NaTh [Cmmm, No. 65] was studied in PBEsol, where its atomic volume equals 32 Å^3/atom.

Within PBEsol, Sr4TeSe3 [Pm-3m] is found to have an atomic volume of 32 Å^3/atom.

FeCo2Pd [P4mm, No. 99] was studied in PBE, where its atomic volume equals 12 Å^3/atom.

B4 MgO was studied in PBE, where its atomic volume equals 12 Å^3/atom. Experimentally, MgO (Fm-3m) has a volume of 9.33 Å³/atom (diffraction).

Within MACE-MPA-0 (machine-learned potential), Ni2SiGe [Pmc2_1, No. 26] is found to have an atomic volume of 13 Å^3/atom.

InAl2P3 [Imm2, No. 44] was studied in PET-OMAD-S (machine-learned potential), where its atomic volume equals 22 Å^3/atom.

KSbO3 [R-3] was studied in PET-MAD-S 1.6 (machine-learned potential), where its atomic volume equals 15 Å^3/atom. Experiment gives it a volume of 15.11 Å³/atom (diffraction).

InI [Cmcm, No. 63] was studied in PBE+SOC, where its atomic volume equals 39 Å^3/atom. When it is measured, the volume is 37.35 Å³/atom (diffraction).

Ba2GeSe2S2 [P2_1/m, No. 11] was studied in r2SCAN, where its atomic volume equals 30 Å^3/atom.

GeSc2SeTe3 [Imm2, No. 44] was studied in MACE-MPA-0 (machine-learned potential), where its atomic volume equals 29 Å^3/atom.

Within r2SCAN+SOC, HfZrC2 [P4/mmm, No. 123] is found to have an atomic volume of 13 Å^3/atom.

Within AM05, wurtzite CdO [P63mc] is found to have an atomic volume of 16 Å^3/atom. Experimentally, CdO (Fm-3m) has a volume of 12.94 Å³/atom (diffraction).